Compound, Symmetry, Case, Functional, Remark, Result, measured
wurtzite GaN, P63mc, "+2.4% biaxial strain in the (11-20) plane, other dimensions held", RPBE, -, calculated band gap 1.58 eV, "unstrained GaN (2H, P63mc): band gap = 3.5 eV (2 K, gap at Gamma)"
trigonal Sn5S2Se8, P-3m1, -, optB88-vdW, -, calculated band gap 0.35 eV, "SnS0.4Se1.6 (alloy, P-3m1): band gap = 1.41 eV (300 K, piezoreflectance)"
trigonal Ta5W5N12, P321, "+3% shear, axes [11-20] and [1-100]", GGA-PBEsol, -, mean nearest-neighbour distance 2.088 Å; shortest W nearest-neighbour distance 2.067 Å; maximum distance from W to its first-shell neighbors 2.256 Å, -
orthorhombic Pb2ZrTiO6 (PZT 50/50), Amm2, "biaxial ε∥ = +4.5%, (001) plane", GGA-PBEsol, -, strain energy 43.29 meV/atom; mean in-plane normal stress in the tension-positive convention 10.99 GPa, -
C3Hf3N8, Imm2, -, r²SCAN, -, formation energy from the elements -0.19 eV atom⁻¹, -
Nb2VN3, Cm, +2% uniaxial strain along [001], CHGNet 0.3.0 (machine-learned potential), -, strain energy 1.552 meV/atom; tension-positive uniaxial stress 2.389 GPa, -
tetragonal Ca2TiSiO6, P4/mmm, -, MACE-MPA-0 (machine-learned potential), without LO-TO splitting, highest Γ-point phonon frequency 824 1/cm, -
cubic SnSe2 (tin diselenide), Pa-3, -, PBE+D3(BJ), -, formation energy from the elements -0.17 eV atom⁻¹, SnSe2 (P-3m1): formation enthalpy = -121.34 kJ/mol
α-MoSi2, I4/mmm, -, PET-MAD-S 1.6 (machine-learned potential), without LO-TO splitting, highest Γ-point phonon frequency 422 1/cm, highest zone-centre phonon = 440 cm⁻¹ (Raman scattering)
trigonal Mg4SSeTe2, P3m1, -, GGA-PBE, -, directional harmonic mean hole mass ⟨1/mh*⟩⁻¹ 0.505 mₑ, -
trigonal Cd4S3Te, P3m1, "biaxial ε∥ = -1.2%, (0001) plane", PET-MAD-S 1.6 (machine-learned potential), -, lowest zone-center optical phonon frequency (negative if imaginary) 27.51 1/cm, -
trigonal BAlN2, P3m1, -, optB86b-vdW, -, directional harmonic mean hole mass ⟨1/mh*⟩⁻¹ 0.830 mₑ, -